We ran PBE on a 2D form of MoTe2 (+1% biaxial strain in its plane) and found that its lowest zone-center optical phonon frequency (negative if imaginary) is 113.6 cm⁻¹.
When Ge4NbTi (No. 22) is calculated with CHGNet 0.3.0 (machine-learned potential), the V/N is 16.4 A^3/atom.
We ran SevenNet-l3i5 (machine-learned potential) on MgN2Sn (No. 156) and found that its Hill-averaged shear modulus GH is 51.80 GPa, its Young's modulus (Voigt–Reuss–Hill average) is 133.6 GPa, its second-order elastic constant C11 is 189.7 GPa, its second-order elastic constant C12 is 86.13 GPa, its second-order elastic constant C13 is 57.80 GPa and its second-order elastic constant C33 is 174.8 GPa.
We ran AM05 on AuMgPbY (No. 216) (-1% biaxial strain in the (001) plane) (remark: doubtful) and found that its E(ε) − E(0) is 0.678 meV/atom.
When Al3Cu2 (No. 71) (+0.8% uniaxial strain along [100]) is calculated with PBEsol, the longest Al bond length in the first coordination shell is 2.852 Å and the ⟨ε⊥⟩ is -0.323 %.
We ran PBEsol on Ag9AuIn2 (No. 65) (+1.6% uniaxial strain along [100]) and found that its V/N is 17.5 A^3/atom.
When ordered MgS0.5Te0.5 (No. 156) (+2% biaxial strain in the (11-20) plane) is calculated with PBE, the calculated electronic band gap is 1.33 eV.
We ran GFN1-xTB (tight binding) on ordered Si0.625Ge0.375 (No. 215) (at 1 GPa) (remark: without LO-TO splitting) and found that its maximum zone-center phonon frequency (no LO-TO splitting) is 422 cm⁻¹.
When Ba2CaO6W (I4/m) is measured, the volume is 14.76 Å³/atom (diffraction). When Ba2CaO6W (No. 87) is calculated with PBEsol, the V/N is 14.6 A^3/atom.
When AlO4Ta (No. 30) is calculated with SevenNet-l3i5 (machine-learned potential), the Hill-averaged shear modulus GH is 83.52 GPa, the Young's modulus (Voigt–Reuss–Hill average) is 220.0 GPa, the Poisson's ratio (Hill) is 0.317, the polycrystalline P-wave velocity is 6.560 km s⁻¹, the isotropic aggregate VS is 3.397 km s⁻¹ and the ΘD (elastic) is 518.7 K.
When CsI (Pm-3m) is measured, the melting point is 894 K (single crystal, undoped). We ran r2SCAN on CsCl-type CsI (at 4.5 GPa) and found that its m.p. is 2096 K.
When O9Pb3SnZr2 (No. 123) (at 3 GPa) is calculated with r2SCAN, the a-axis lattice constant is 4.121 Å, the length of lattice vector c is 12.29 Å, the ρ_calc is 8.489 g/cm³ and the nearest-neighbor distance averaged over all atoms is 2.214 Å.
When GaGe2SbTe5 (No. 156) (-1.5% biaxial strain in the (0001) plane) is calculated with PBE+rVV10L, the D(E) averaged from about 0.2 eV below to about 0.2 eV above EF is 0.370 states/eV per atom.
When BaHf2O6Sr (No. 160) is calculated with PBE (remark: doubtful), the calculated electronic band gap is 3.67 eV.
We ran r2SCAN on MoN2Zr (No. 187) (-1% biaxial strain in the (10-10) plane) and found that its D(E) averaged from about 0.2 eV below to about 0.2 eV above EF is 0.395 states/eV per atom, its E(ε) − E(0) is 3.547 meV/atom and its average in-plane stress (tensile positive) is -5.131 GPa.
We ran PBEsol on FeRu (P4/nmm) (-1.5% biaxial strain in the (001) plane) and found that its D(E) averaged from about 0.2 eV below to about 0.2 eV above EF is 1.090 states/eV per atom, its electron spin polarization in an energy window around EF is -1.65 %, its maximum site-projected spin moment is 2.245 μ_B, its E(ε) − E(0) is 5.516 meV/atom and its average in-plane stress (tensile positive) is -4.673 GPa.